Calculated properties

Within DFT-PBEsol, rocksalt barium telluride (Fm3̄m) (pressure: 1 GPa) is found to have a lattice constant a of 6.886 Å, a density of 5.389 g/cm³, a mean distance to the nearest neighbour of 3.443 Å, a shortest distance from Ba to its first shell of neighbours of 3.443 Å, a longest distance from Ba to its first shell of neighbours of 3.443 Å and a change in volume of -2.879 %. Experimentally, BaTe (Fm-3m) at ambient pressure has a density of 5.13 g/cm³ (298 K). Experimentally, BaTe (cF8, Fm-3m) at ambient pressure has a = 7 Å. Within r2SCAN+D3(BJ), PtS₂Se₂Sn (C2/m) (+0.8% [001] uniaxial strain) is found to have a lattice constant a of 13.28 Å, a lattice constant b of 3.665 Å, a lattice constant c of 6.396 Å, a density of 6.370 g/cm³, a mean distance to the nearest neighbour of 2.479 Å and a shortest distance from S to its first shell of neighbours of 2.414 Å. Al₃BP₃Sb (P3m1) was studied in DFT-r2SCAN, where its lattice constant a equals 3.811 Å, its lattice constant c equals 12.87 Å, its density equals 3.143 g/cm³ and its mean distance to the nearest neighbour equals 2.323 Å. 2H-CuAlO2 (P63/mmc) (-3% uniaxial strain along [1-100]) was studied in DFT-r2SCAN, where its lattice constant a equals 2.785 Å, its lattice constant c equals 11.36 Å, its density equals 5.240 g/cm³, its mean distance to the nearest neighbour equals 1.868 Å, its shortest distance from Al to its first shell of neighbours equals 1.868 Å and its longest distance from Al to its first shell of neighbours equals 1.903 Å. Measurements on unstrained CuAlO2 (P63/mmc) find a = 2.863, c = 11.314 Å. Measurements on unstrained CuAlO2 (delafossite, R-3m) find a density of 5.06 g/cm³. Within DFT-r2SCAN, TiP-type zirconium monoarsenide is found to have a lattice constant a of 3.831 Å, a lattice constant c of 12.89 Å, a density of 6.734 g/cm³, a mean distance to the nearest neighbour of 2.707 Å, a shortest distance from Zr to its first shell of neighbours of 2.675 Å and a longest distance from Zr to its first shell of neighbours of 2.801 Å. Experiment gives it a = 3.804, c = 12.867 Å (diffraction). Al₄As₃In₂P₃ (P3m1) ((0001)-plane biaxial strain: -1%) was studied in DFT-HSE06, where its lattice constant a equals 4.001 Å, its lattice constant c equals 19.96 Å, its density equals 3.933 g/cm³, its mean distance to the nearest neighbour equals 2.428 Å, its shortest distance from Al to its first shell of neighbours equals 2.356 Å and its longest distance from Al to its first shell of neighbours equals 2.458 Å. BaRu (P6₃/mmc) was studied in DFT-r2SCAN (remark: doubtful: two programs disagree under PBEsol), where its lattice constant a equals 5.412 Å. Within DFT-PBEsol, C₂TaTi₃ (R3̄m) is found to have a lattice constant a of 6.144 Å, a lattice constant c of 14.37 Å, a density of 7.392 g/cm³ and a mean distance to the nearest neighbour of 2.104 Å.